First-principles data

Compound & Space group & System & Functional & Remark & Theoretical bandgap energy [eV] & experiment \\
\hline
orthorhombic Ra4TeSH4 & Cmmm & - & r²SCAN0 & - & 3.8 & - \\
MoPt2 & Immm & - & DFT-LDA & - & 0.0 & - \\
monoclinic InSn3Bi & P2_1/m & - & mBEEF & - & 0.0 & - \\
orthorhombic CsRbTlSb & Imm2 & (010) surface plane, 9.3 Å thick & r²SCAN & - & 0.3 & - \\
monoclinic In2SbAsSn2S2 & Pm & - & r²SCAN & - & 0.0 & - \\
tetragonal SrAuZn3 & I4mm & (100) surface plane, 6.4 Å thick & HISS & - & 0.0 & - \\
orthorhombic dinickel silicide & Pmmn & (010) surface plane, 3.8 Å thick & HSEsol & - & 0.0 & bulk Ni2Si (Pnma): band gap 0 eV (metallic, no gap) \\
RuRhCo & I4mm & - & HISS & - & 0.0 & - \\
double perovskite Ca2FeOsO6 & - & (010) surface plane, 11.0 Å thick & HISS & doubtful: the run may have ended in a false, metastable or unconverged electronic or spin state & 1.9 & bulk Ca2FeOsO6 (P21/c): band gap 1.2 eV \\
Pt2Ag3 & - & (110) film, about 9 Å thick ({210} on the underlying cubic axes), with Li for the outermost Ag & HSE & - & 0.0 & - \\
rhombohedral BaPdGe2 & R-3m & (11-20) surface plane, 8.6 Å thick & HSE03+SOC & - & 0.0 & - \\
orthorhombic Ir2NiCu2Al5 & Amm2 & (010) surface plane, 6.3 Å thick & HISS & - & 0.0 & - \\